DFT results

[rev-vdW-DF2] Sc6S2Se2Te5 in C2/m, 1.5 GPa: volume = 25.7 Å³ per atom
[r²SCAN] RbHSe in P2_1/m (remark: without LO-TO splitting): maximum zone-center phonon frequency (no LO-TO splitting) = 2382 1/cm
[r²SCAN] In2Co in Fm-3m (remark: doubtful: a missing or small moment may come from starting with too little spin, or none): formation enthalpy = 0.14 eV atom⁻¹
[r²SCAN+D3(BJ)] ZnSe in Fm-3m: volume = 18.4 Å³ per atom; vs measured: ZnSe (F-43m): volume = 22.55 Å³/atom (diffraction)